We ran optB86b-vdW on SnI2 (Pmma) and found that its volume per atom is 41 Å³/atom.

When Pb2Bi2Te5 (P-3m1) is calculated with r2SCAN+rVV10, the volume per atom is 35 Å³/atom.

We ran DFT (r2SCAN) on Cs2Bi2ZrO6 (R-3) and found that its volume per atom is 21 Å³/atom.

When LiGaO$_2$ (No. 122) is calculated with hybrid DFT (HSE06), the volume per atom is 11 Å³/atom. Measurements on LiGaO2 (Pna21) find a volume of 10.75 Å³/atom (diffraction).

When BaCuSeF (No. 129) is calculated with hybrid DFT (HSE06), the volume per atom is 21 Å³/atom.

We ran DFT (r2SCAN) on RuPdBe2 (Fm-3m) and found that its volume per atom is 11 Å³/atom.

We ran DFT (r2SCAN) on NbMoCN (No. 156) and found that its volume per atom is 11 Å³/atom.

We ran DFT (r2SCAN) on rutile NbO$_2$ (No. 136) and found that its volume per atom is 12 Å³/atom. As measured, NbO2 (I41/a) has a volume of 11.68 Å³/atom (diffraction).

When Zn2VO3(IO4) (Pc) is calculated with DFT (r2SCAN), the volume per atom is 13 Å³/atom. Experimentally, it has a volume of 12.99 Å³/atom (293 K, diffraction).

We ran r2SCAN+rVV10 on CsIO$_2$F$_2$ (No. 63) and found that its volume per atom is 24 Å³/atom.

We ran hybrid DFT (HSE06) on CaCdSn$_2$O$_6$ (No. 146) and found that its volume per atom is 12 Å³/atom.

We ran DFT (r2SCAN) on LiMg$_3$In$_2$ (No. 189) and found that its volume per atom is 22 Å³/atom.

We ran DFT (r2SCAN) on PbSe (No. 63) and found that its volume per atom is 29 Å³/atom. In the lab, PbSe (Fm-3m) shows a volume of 28.67 Å³/atom (298 K, diffraction).

We ran DFT (r2SCAN) on NbOCl$_3$·H$_2$O (No. 11) and found that its volume per atom is 19 Å³/atom.

We ran DFT (r2SCAN) on alpha-B$_2$O$_3$ and found that its volume per atom is 9 Å³/atom. In experiments on B2O3 (P3121), the volume is 9.05 Å³/atom (diffraction).

When LaAgO$_2$ (No. 156) is calculated with DFT (r2SCAN), the volume per atom is 17 Å³/atom.

When RaPdTl (No. 189) is calculated with DFT (r2SCAN), the volume per atom is 30 Å³/atom.

We ran DFT-PBE on cubic Laves phase LaRh$_2$ and found that its volume per atom is 19 Å³/atom. As measured, it has a volume of 18.63 Å³/atom (diffraction).

We ran r2SCAN+rVV10 on Rb$_2$SeBr$_6$ (No. 225) and found that its volume per atom is 32 Å³/atom.

When Sr$_3$PbO$_4$ (No. 42) is calculated with DFT (r2SCAN), the volume per atom is 17 Å³/atom.

When IrAs$_2$ (No. 225) is calculated with DFT (r2SCAN), the volume per atom is 18 Å³/atom. When IrAs2 (P21/c) is measured, the volume is 17.34 Å³/atom (diffraction).

We ran optB86b-vdW on Ge2BrCl3 (Pc) and found that its volume per atom is 26 Å³/atom.

We ran DFT (r2SCAN) on K$_2$LiNbO$_4$ (No. 82) and found that its volume per atom is 16 Å³/atom.

We ran r2SCAN+rVV10 on Y$_2$AsO$_4$(N$_3$) (No. 5) and found that its volume per atom is 14 Å³/atom.

We ran DFT (r2SCAN) on SrPo$_2$Te$_2$ (No. 129) (no spin) and found that its volume per atom is 37 Å³/atom.

We ran DFT (r2SCAN) on BaAu (No. 221) and found that its volume per atom is 32 Å³/atom. In experiments on BaAu (Pnma), the volume is 32.83 Å³/atom (diffraction).

We ran DFT (r2SCAN) on HfTa$_2$C$_2$ (No. 166) and found that its volume per atom is 13 Å³/atom.

When LaCd$_2$SbO$_6$ (No. 146) is calculated with hybrid DFT (HSE06), the volume per atom is 14 Å³/atom.

When La$_3$Ni$_2$Ge$_2$As (No. 166) is calculated with DFT (r2SCAN), the volume per atom is 23 Å³/atom.

We ran DFT (r2SCAN) on La$_3$NpO$_8$ (No. 36) and found that its volume per atom is 15 Å³/atom.

We ran r2SCAN+D4 on GaHTe (No. 36) and found that its volume per atom is 22 Å³/atom.

When Cs$_3$In$_4$Sb$_4$ (No. 139) is calculated with r2SCAN+rVV10, the volume per atom is 38 Å³/atom.